## Ga3PSb2 in P3m1
PET-OMat-S (machine-learned potential) results
volume per atom: 26.9 Å3/atom

## orthorhombic Cu3AsS4 in Pmn21, no. 31
DFT-PBE results
volume per atom: 18.7 Å3/atom
observed: volume = 18.46 Å³/atom (diffraction)

## fluorite-type cobalt disilicide, (001)-plane biaxial strain: -0.5%
DFT (LDA) results
volume per atom: 12.2 Å3/atom
observed: unstrained CoSi2 (Fm-3m): volume = 12.87 Å³/atom (diffraction)

## Sn5GeSi10 in P2
PET-MAD-S 1.6 (machine-learned potential) results
bulk modulus: 67 GPa

## monoclinic Ga5ScN6 in Cm, no. 8
PET-MAD-S 1.6 (machine-learned potential) results
Voigt–Reuss–Hill shear modulus: 89.88 GPa
modulus of elasticity (Hill average): 230.7 GPa
ν_VRH: 0.283
isotropic aggregate VP: 7.302 km/s
polycrystalline shear wave velocity: 4.015 km/s
Debye characteristic temperature from elastic data: 584.4 K

## body-centered cubic vanadium metal
WC results
volume per atom: 13.0 Å3/atom
observed: volume = 13.86 Å³/atom (diffraction)

## monoclinic BaSnS2 in P21/c, no. 14, -1% [010] uniaxial strain
MACE-MPA-0 (machine-learned potential) results
volume per atom: 30.4 Å3/atom
observed: unstrained BaSnS2 (P21/c): volume = 28.57 Å³/atom (diffraction)

## tetragonal SrAl2HfO6 in P4/mmm, no. 123, at the lattice parameters of BaAl2HfO6
DFT-r2SCAN results
effective mass of electrons: 0.62 mₑ

## orthorhombic TaNbN2 in Imm2, no. 44, (001)-plane biaxial strain: +0.8%
PET-OMat-S (machine-learned potential) results
energy relative to the unstrained structure: 3.234 meV/atom
average in-plane normal stress (+ tensile, − compressive): 5.788 GPa

## tetragonal HfTiO4 (hafnium titanate) in P-4m2, no. 115
DFT-r2SCAN results
remark: doubtful
effective mass of electrons: 1.18 mₑ

## InGaSe2, two-dimensional crystal
DFT-PBE results
remark: doubtful
E_vac − E_VBM: 5.98 eV

## orthorhombic Zn2SnO4 (dizinc stannate) in Pbam, no. 55, (001)-plane biaxial strain: +0.5%
LAK results
effective mass of electrons: 0.23 mₑ
observed: unstrained Zn2SnO4 (Fd-3m): electron mass = 0.23 m_e

## orthorhombic InCuO in Cmme, no. 67
MACE-MPA-0 (machine-learned potential) results
volume per atom: 17.7 Å3/atom

## tetragonal Li2CdNb2O7 in I4/mmm, no. 139
DFT-PBE results
calculated energy gap: 1.70 eV

## tetragonal Ba2PbNb3O9 in P4/mmm, no. 123
SevenNet-0 (machine-learned potential) results
volume per atom: 14.2 Å3/atom

## rhombohedral PbHgTe2 in R-3m, no. 166
DFT-PBE results
volume per atom: 31.9 Å3/atom